tetragonal Ni2 Sn1 V1 [I4/mmm, no. 139] by DFT-r2SCAN → E_form -0.13 eV atom⁻¹
orthorhombic Cr1 Ga1 O4 V1 [Imma, no. 74] by PBE+U → E_form -2.25 eV atom⁻¹
monoclinic As2 Mo1 Na2 Pd1 [P2_1/m, no. 11] by DFT-r2SCAN → ρ 5.56 g/cm3, cohesive energy 3.40 eV atom⁻¹, density of states at the Fermi level 0.406 per eV per atom
Co5O8 [F-43m] by DFT-PBE → total magnetic moment per atom 0.38 μ_B/atom
triclinic F3 H2 Na1 [P-1, no. 2] by r2SCAN+rVV10 → ρ 2.29 g/cm3, cohesive energy 3.58 eV atom⁻¹
tetragonal Ge1 Li2 O4 Pb1 [I-42m, no. 121] by DFT-HSE06 → calculated smallest direct band-gap energy Eg,dir 4.35 eV
rhombohedral Cs1 N1 O3 [R3m, no. 160] by r2SCAN+rVV10 → rigidity modulus 6 GPa, Young's modulus of elasticity 17 GPa
trigonal I1 Sb1 Te1 [P3m1, no. 156] by r2SCAN+rVV10 → ρ 5.72 g/cm3, energy above the lowest-energy combination of other phases -28 meV/atom, cohesive energy 2.51 eV atom⁻¹; vs experiment: I1 Sb1 Te1 (orthorhombic): density = 5.96 g/cm³ (X-ray density)
tetragonal Ba1 Cr2 Se2 [I4/mmm, no. 139] by DFT-r2SCAN → ρ 5.70 g/cm3, energy above the lowest-energy combination of other phases 181 meV/atom, cohesive energy 3.88 eV atom⁻¹
hexagonal Ga1 Lu1 O3 [P6_3/mmc, no. 194] by DFT-r2SCAN → ρ 8.16 g/cm3, energy above the lowest-energy combination of other phases 36 meV/atom, cohesive energy 6.11 eV atom⁻¹; vs experiment: Ga1 Lu1 O3 (phase not stated): density = 8.8 g/cm³
orthorhombic Br3 Cu2 Rb1 [Cmcm, no. 63] by DFT-r2SCAN → ρ 4.40 g/cm3, cohesive energy 3.00 eV atom⁻¹
Ca2MnAs2 [Ibam] by DFT-PBE → E_form -0.91 eV atom⁻¹
triclinic Mn2 Ni1 O6 Sb1 [P1, no. 1] by r2SCAN+U → E_form -1.74 eV atom⁻¹
orthorhombic Ce1 Co1 Ge2 [Cmcm, no. 63] by DFT-r2SCAN → site magnetic moment (max.) 0.84 μB, μ_0M_s 0.00 T, unsigned degree of spin polarisation at EF 0.0 %, ferromagnetic stabilization energy relative to the lowest competing magnetic order -16 meV per magnetic atom
monoclinic H1 Mn1 O3 Sb1 [Cc, no. 9] by a study of an altermagnet's splitting in HSE06 (with r2SCAN+U's k-mesh correction) (remark: from a coarse k-mesh) → HSE06 mean altermagnetic band splitting 0.043 eV
hexagonal Bi5 Mn4 Sr1 [P-6m2, no. 187] by DFT-r2SCAN (remark: the magnetic order is undecided) → site magnetic moment (max.) 4.15 μB, μ_0M_s 0.66 T, unsigned degree of spin polarisation at EF 57 %, ferromagnetic stabilization energy relative to the lowest competing magnetic order 4 meV per magnetic atom
alpha-MnSO4 by r2SCAN+U → site magnetic moment (max.) 4.25 μB, μ_0M_s 0.00 T, ferromagnetic stabilization energy relative to the lowest competing magnetic order -4 meV per magnetic atom; vs experiment: ordered moment = 4.8 μB (for Mn, at 4.2 K, by neutron diffraction, on a polycrystal)
hexagonal B1 Ni3 Y1 Zn1 [P6/mmm, no. 191] by DFT-r2SCAN → E_form -0.53 eV atom⁻¹
monoclinic Lu1 O3 Y1 [Cm, no. 8], compare: mixture by RPBE → RPBE equilibrium volume 13.98 A^3/atom, energy of formation E_f at the RPBE level -3.321 eV atom⁻¹
orthorhombic F1 O1 Ti1 [Pmn2_1, no. 31] by r2SCAN+U (remark: the magnetic order is undecided) → total magnetic moment per atom 0.33 μ_B/atom
orthorhombic Ba1 Be1 O2 [Cmce, no. 64] by DFT-r2SCAN → ρ 5.69 g/cm3, cohesive energy 5.80 eV atom⁻¹
ScZnAl [P63mc] by the RPA on formation and cohesion (on PBEsol's orbitals) → compound formation energy from RPA total energies -0.45 eV atom⁻¹, cohesive energy E_coh from ACFDT-RPA 3.09 eV atom⁻¹
LiAgO [I4/mmm] by r2SCAN+rVV10 → ρ 5.58 g/cm3, energy above the lowest-energy combination of other phases 9 meV/atom, cohesive energy 3.67 eV atom⁻¹
tetragonal Li1 Te2 Y1 [I4_1/amd, no. 141] by r2SCAN+rVV10 → ρ 5.09 g/cm3, energy above the lowest-energy combination of other phases 27 meV/atom, cohesive energy 4.25 eV atom⁻¹